First-principles data

## ordered Si0.5Sn0.5 (P63mc)
HSE06@PBE results
computed smallest direct gap: 0.682 eV

## Ruddlesden-Popper Ba3Zr2S7 (I4/mmm)
DFT-r2SCAN results
computed smallest direct gap: 1.139 eV
expt.: Ba3Zr2S7 (P42/mnm): band gap 1.28 eV (single crystal, 295 K, photoluminescence peak)

## W3MoO12 (P4mm), at 8 GPa
GLLB-SC results
computed smallest direct gap: 1.886 eV

## InGaAl2P4 (indium gallium aluminum phosphide) (Pm), [001], [100] shear strain component = +6.75%
GW (G0W0@PBEsol) results
computed smallest direct gap: 2.122 eV

## monoclinic InNbO4
HSE06@PBE results
computed smallest direct gap: 5.149 eV

## Ge2Sb2Se5 (P-3m1)
DFT-HSE06 results
computed smallest direct gap: 0.402 eV

## CdHgSSe (P3m1)
PBE0 results
computed smallest direct gap: 1.456 eV

## PbS (lead sulfide) (Cmcm)
GLLB-SC results
remark: doubtful
computed smallest direct gap: 2.075 eV
expt.: PbS (rocksalt, Fm-3m): smallest direct gap 0.41 eV (300 K, direct)

## ordered Sn0.25Si0.75 (P-4m2)
DFT-HSE06 results
computed smallest direct gap: 1.084 eV

## Cs2SnPbCl3Br3 (Pm), pressurized to 3 GPa
HSE06@PBE results
computed smallest direct gap: 1.546 eV

## InGa2AlO6 (indium gallium aluminum oxide) (R3)
HSE06@PBE results
computed smallest direct gap: 4.439 eV

## Ge2PtS3Se3, sheet, +2% biaxial strain in its plane
HSE06@PBE results
computed smallest direct gap: 1.342 eV

## In3GaAlP2As3 (Cm)
rSCAN results
computed smallest direct gap: 0.857 eV

## Hf2Si2SO7 (Cm), [100], [010] shear strain component = +3.6%
DFT-PBEsol results
computed smallest direct gap: 3.665 eV

## Pb3HgTe4 (lead mercury telluride) (R3m)
r2SCAN0 results
computed smallest direct gap: 2.046 eV

## NaCl-type RbBr, uniaxial [001] strain of -3%, laterally clamped
DFT (LDA) results
computed smallest direct gap: 3.939 eV
expt.: unstrained RbBr (NaCl structure, Fm-3m): band gap 7.2 eV